SCAN gives HfGe3O8 [Pmmm] a calculated band gap of 1.52 eV.
DFT (PBEsol) predicts that Cd3SiS [P3m1] has a density of states within about 0.2 eV of the Fermi level of 0.379 states/eV per atom.
DFT (LDA) predicts that CdGeSe2 [I4/mcm] (remark: doubtful: it relaxed to a cell whose proportions differ from the given one's by over 8%) has a volume of 22.5 Å³ per atom.
DFT (LDA) predicts that Bi3TiAl2O9 [P4/mmm] (remark: doubtful) has a density of states within about 0.4 eV of the Fermi level of 0.184 states/eV per atom.
DFT (r2SCAN) gives SbO2 [P42/mnm] a density of 6.311 g/cm³, a mean distance to the nearest neighbour of 2.126 Å, a lattice constant a of 4.917 Å, a lattice constant c of 3.347 Å and a shortest distance from Sb to another atom of 2.126 Å. Experimentally, SbO2 (cervantite, Pna21) has a density of 6.64 g/cm³.
DFT (PBE) gives NaSi [Pm-3m] a density of states within about 0.2 eV of the Fermi level of 0.421 states/eV per atom, a mean Fermi velocity of 11.19 10⁵ m/s and an energy relative to the C2/c structure of 482.3 meV/atom.
DFT (PBEsol) gives CuPt-ordered In0.5Ga0.5Sb a lowest optical phonon at the zone centre (negative if imaginary) of 34.26 cm⁻¹.
DFT (PBE) predicts that CsLiMoO4 [I-4] has a static dielectric constant of 6.6.
PET-OMAD-S (machine-learned potential) gives Ti3Ta2Al11 [P4mm] (+3.6% uniaxial strain along [100]) an energy relative to the unstrained cell of 8.386 meV/atom and a uniaxial stress, positive in tension of 4.775 GPa.
DFT (PBEsol) predicts that Co3Te4 [Fd-3m] (remark: doubtful) has a density of states within about 0.4 eV of the Fermi level of 0.659 states/eV per atom and a spin polarisation near the Fermi level of -2.27 %.
DFT (PBEsol) gives Ti2W2Cu [Cm] (-1% uniaxial strain along [010]) a lattice constant a of 9.627 Å, a lattice constant b of 3.202 Å, a lattice constant c of 6.818 Å, a density of 11.61 g/cm³, a mean distance to the nearest neighbour of 2.643 Å and a shortest distance from Ti to its first shell of neighbours of 2.664 Å.
vdW-DF-C09 gives RuO4 [C2/c] (at 2 GPa) a volume of 13.0 Å³ per atom.
MEAM (force field) gives B2 CoFe [Pm-3m] (-2% biaxial strain in the (001) plane) a volume of 11.6 Å³ per atom. Experimentally, unstrained CoFe (Pm-3m) has a volume of 11.66 Å³/atom (diffraction).
DFT (LDA) predicts that AlCdInO4 [R3m] has a formation energy of -2.23 eV per atom.
rev-vdW-DF2 gives Sn3Ge2C [P3m1] (-1.2% biaxial strain in the (0001) plane) a volume of 22.9 Å³ per atom.
DFT (PBEsol) predicts that HfTiVN3 [I4mm] has a lattice constant a of 3.032 Å, a lattice constant c of 12.91 Å, a density of 8.933 g/cm³, a mean distance to the nearest neighbour of 2.054 Å, a shortest distance from Ti to its first shell of neighbours of 1.994 Å and a longest distance from Ti to its first shell of neighbours of 2.289 Å.
DFT (PBEsol) predicts that Tl3TaSe4 [I-43m] has a density of 7.734 g/cm³, a mean distance to the nearest neighbour of 2.696 Å, a lattice constant a of 7.811 Å and a mean distance from the Ta site to its 4 nearest neighbours of 2.398 Å.
GFN1-xTB (tight binding) gives Al4P3As [Amm2] (-3.6% biaxial strain in the (001) plane) a lowest optical phonon at the zone centre (negative if imaginary) of 56.04 cm⁻¹.
DFT (r2SCAN) predicts that TaPO5 [C2/c] has a shortest distance from P to its first shell of neighbours of 1.519 Å and a longest distance from P to its first shell of neighbours of 1.536 Å.
DFT (PBE) gives cubic perovskite CsSnI3 (-1.6% uniaxial strain along [001]) a calculated smallest direct gap of 0.440 eV.
r2SCAN+rVV10 predicts that TiPtS4 [C2/m] has a density of 5.285 g/cm³, a mean distance to the nearest neighbour of 2.406 Å, a lattice constant a of 12.70 Å, a lattice constant b of 3.474 Å, a lattice constant c of 5.854 Å and a β of the conventional cell of 115.5 °.
GFN1-xTB (tight binding) predicts that RuNi3Si4 [Pm] has a volume of 14.1 Å³ per atom.
PET-OMat-S (machine-learned potential) gives CoZnO2 [P3m1] (-1% biaxial strain in the (0001) plane) (remark: not the ground state) an energy relative to the unstrained cell of 1.686 meV/atom and a mean in-plane stress, positive in tension of -2.094 GPa.
r2SCAN+D3(BJ) predicts that BeBrCl [Ima2] (-2% uniaxial strain along [001]) (remark: doubtful) has a hole mass (harmonic mean over directions) of 3.342 m_e.
DFT (PBEsol) gives TaSbO5 [Cmmm] a shear modulus (Hill average) of 56.28 GPa, a Young's modulus (Hill average) of 148.6 GPa, a Poisson's ratio (Hill average) of 0.320, a longitudinal speed of sound in a polycrystal of 6.584 km/s and a transverse speed of sound in a polycrystal of 3.389 km/s.
DFT (PBEsol) gives ordered Sc0.5Al0.5N [Imma] a volume of 9.8 Å³ per atom.
SevenNet-0 (machine-learned potential) gives LuSc3Ga2Al2O12 [R3] (+2.4% uniaxial strain along [0001]) (remark: without LO-TO splitting) a highest zone-center phonon of 688 cm⁻¹.
MACE-MPA-0+D3(BJ) (machine-learned potential) gives MgZn2In2O6 [R3m] (+2.4% biaxial strain in the (0001) plane, other dimensions held) an energy relative to the unstrained cell of 14.83 meV/atom and a mean in-plane stress, positive in tension of 7.143 GPa.
DFT (PBE) gives Sc2In2AlN5 [I4mm] (+0.8% uniaxial strain along [001]) a volume of 11.7 Å³ per atom.
DFT (LDA) gives InAlAsP [P3m1] a calculated smallest direct gap of 1.164 eV.
optB88-vdW gives SrFe2HfO6 [R3] (remark: doubtful) an electron effective mass of 6.59 electron masses.
GFN1-xTB (tight binding) gives SnSi5C6 [P3m1] (+1.5% biaxial strain in the (0001) plane) a hole mass (harmonic mean over directions) of 1.325 m_e, an energy relative to the unstrained cell of 7.774 meV/atom and a mean in-plane stress, positive in tension of 6.995 GPa.